Simulation summary

Calculations on ZrHfCN (space group Cm) with PET-MAD-S 1.6 (machine-learned potential) yield a formation enthalpy of -1.6 eV per atom. Calculations on Y2ScInN4 (space group No. 67) with DFT-r2SCAN (remark: doubtful) yield an orientationally averaged effective hole mass (harmonic average) of 0.499 m_0. Calculations on K2WCl6 (space group Fm-3m) with DFT (LDA) (remark: doubtful: it includes the strain energy of another functional's geometry) yield a formation enthalpy of -1.5 eV per atom. In the lab, K2WCl6 (Fm-3m) shows a formation enthalpy of -1380 kJ/mol, or -1.589 eV/atom (single crystal, 298 K). Calculations on Sn2GeSiO8 (space group No. 44) with DFT-PBE yield a conduction-band effective mass of 0.22 m_0. Calculations on HP3-SiS2 with DFT (LDA) yield a static εr of 8. With DFT-PBEsol, we obtain for Ag3Cu3SnSb (space group No. 25) ((001) in-plane biaxial strain of +2%) a lattice constant a of 4.548 Å, a b-axis length of 5.909 Å, a c of 4.944 Å, a density ρ of 9.433 g/cm3, an average nearest-neighbor distance of 2.764 Å and a minimum first-shell coordination distance d_min of Ag of 2.766 Å. Calculations on NaAgH2O2 (space group No. 18) (ε = +3% along [100], all other strain components zero) with DFT-PBEsol (remark: doubtful: the k-points may have missed a band edge, or a crossing of bands) yield a calculated energy band gap of 1.4 eV. Calculations on Ba3ZrTi2O9 (space group No. 123) ((100) in-plane biaxial strain of +3%) with DFT-PBEsol yield an average volume per atom of 14 Å3/atom. With DFT-PBE, we obtain for VFeO3 (space group No. 146) an average DOS within approximately ±0.2 eV of the Fermi level of 0.910 states/eV per atom and a largest local magnetic moment (spin contribution) of 3.507 μ_B. With DFT-r2SCAN, we obtain for CaPbZrTiO6 (space group No. 38) (remark: doubtful: it includes the strain energy of another functional's geometry) a relative energy vs. Pm ordering of 0.057 meV per atom. With DFT-PBE, we obtain for NdCuO2 (space group R-3m) a total magnetic moment per atom of 0.8 μB per atom. With DFT-r2SCAN, we obtain for Ba2FeTaO6 (space group P4/mmm) (-4.5% uniaxial strain along [110], other dimensions held) (remark: not the ground state) an average DOS within approximately ±0.2 eV of the Fermi level of 0.155 states/eV per atom, a spin polarization ratio near the Fermi energy of -68.23 %, a largest local magnetic moment (spin contribution) of 3.911 μ_B, an E(ε) − E(0) of 31.29 meV per atom and a stress along the uniaxial loading direction (positive for tension) of -16.47 GPa. With PBE+D3(BJ), we obtain for CuSb2GaTe5 (space group No. 156) an average DOS within approximately ±0.2 eV of the Fermi level of 0.290 states/eV per atom. With DFT-PBEsol, we obtain for Fe2Co (space group Fmmm) a lattice constant a of 2.791 Å, a b-axis length of 3.978 Å, a c of 11.88 Å, a density ρ of 8.597 g/cm3 and an average nearest-neighbor distance of 2.414 Å. Calculations on WCo2 (space group No. 139) with DFT-PBE (remark: doubtful: it includes the strain energy of another functional's geometry) yield a formation enthalpy of 0.2 eV per atom. Calculations on BaZrFe4P4 (space group No. 12) ((100) in-plane biaxial strain of +1.6%) with DFT-PBE yield a lattice constant a of 10.48 Å, a b-axis length of 3.908 Å, a c of 7.909 Å, a density ρ of 6.356 g/cm3, an average nearest-neighbor distance of 2.366 Å and a minimum first-shell coordination distance d_min of Zr of 3.021 Å. With DFT (LDA), we obtain for CoNi3GeSi3 (space group Pm) (+1.2% biaxial strain in the (001) plane) a lattice constant a of 5.238 Å, a b-axis length of 3.263 Å, a c of 5.582 Å, a density ρ of 6.822 g/cm3, an average nearest-neighbor distance of 2.263 Å and a minimum first-shell coordination distance d_min of Si of 2.242 Å. With PBEsol+D3(BJ), we obtain for MgSb2O6 (space group No. 65) (remark: doubtful: it includes the strain energy of another functional's geometry) a formation enthalpy of -1.8 eV per atom. In the lab, MgSb2O6 (bystromite (tetragonal), P42/mnm) shows a formation enthalpy of -1743 kJ/mol (powder, 298.15 K, high-temperature oxide melt solution calorimetry). With DFT-PBE, we obtain for hexagonal diamond Sn (space group P63/mmc) a K0 of 36 GPa. When Sn (I41/amd) is measured, the bulk modulus is 53 GPa. Calculations on Ni2Cu3Al3 (space group No. 12) with EAM (force field) (remark: doubtful: it relaxed to a cell whose proportions differ from the given one's by over 8%) yield a VRH shear modulus G of 23.88 GPa, an isotropic Young's modulus in the Voigt–Reuss–Hill (VRH) scheme of 65.42 GPa, a Hill-averaged Poisson ratio of 0.370, an aggregate compressional wave velocity VP of 4.381 km s⁻¹, a transverse elastic wave velocity in the polycrystal of 1.991 km s⁻¹ and a Debye temperature derived from elastic moduli of 281.3 K. With HSE03, we obtain for CsCu2Br3 (space group Cmcm) (+1% uniaxial strain along [010]) a calculated direct band gap of 2.820 eV. Experiment gives unstrained CsCu2Br3 (Cmcm) an optical gap of 3.89 eV (powder, photoluminescence excitation peak at room temperature). Calculations on AgNi3InBi (space group No. 187) with PET-OMat-S (machine-learned potential) yield a lowest Γ-point phonon frequency excluding acoustic modes (imaginary reported as negative) of -53.60 cm⁻¹. Calculations on HfZr2SiO8 (space group No. 111) (at 7.5 GPa) with DFT-PBE yield a calculated energy band gap of 3.8 eV. Calculations on ZrRuN2 (space group No. 166) with SCAN yield a calculated direct band gap of 1.181 eV.